Calculated properties

At the r2SCAN+D3(BJ) level, pyrophyllite dehydroxylate (Al₂Si₄O₁₁) (ε_biax = +0.75% in the (001) plane) shows an a-axis lattice constant of 5.219 Å, a lattice parameter b of 5.225 Å, a c-axis length of 9.373 Å, a crystallographic density Dx of 2.576 g/cm^3, an avg. NN distance rNN of 1.631 Å and a shortest center-to-vertex distance in the O coordination polyhedron of 1.611 Å. Measurements on Al2Si4O11 (P-1) find a = 5.191 Å (powder X-ray diffraction, on the paper's own axes).

At the HSE06 level, C40 niobium disilicide shows an average DOS within approximately ±0.2 eV of the Fermi level of 0.295 states/eV per atom.

According to r2SCAN, Sn2Si3C4Ge (R3m) (at 1.5 GPa) has a min. optical phonon freq. at Γ (imag. as negative) of 68.52 cm^-1.

At the HSE06 level, rhombohedral cadmium cyanamide (R-3m, No. 166) (uniaxial [11-20] strain of +1.5%, laterally clamped) shows a theoretical lowest direct bandgap of 3.628 eV.